First-principles data

PBE run on Ga2AlN3 (space group Imm2, #44) finished: calculated band gap = 2.45 eV [lab value: Ga2AlN3 (alloy, P63mc): band gap 4.09 eV (film, photoluminescence peak)]
HSE06@PBE run on double perovskite Ba2YNbO6 finished: calculated band gap = 4.88 eV [lab value: band gap 3.8 eV (powder, diffuse reflectance)]
PBE0@PBE run on BiSi2NbO8 (space group I-4m2, #119) finished: calculated band gap = 3.25 eV
HSE06@PBE run on Ge2PBr (space group Pmn2_1, #31), free-standing 2D crystal, 2 layers finished: calculated band gap = 1.63 eV